First-principles data

[HSE06+D3(BJ)] InGaZnO4 (R3m): computed E_g^dir = 2.963 eV [lab value: InGaZnO4 (R-3m): band gap 3.27 eV (powder, optical gap)]
[LDA] Sc2SbS (R3m), (11-20) surface, 3.7 Å film: density of states N(E) averaged over approximately E_F ± 0.2 eV = 0.678 states/eV per atom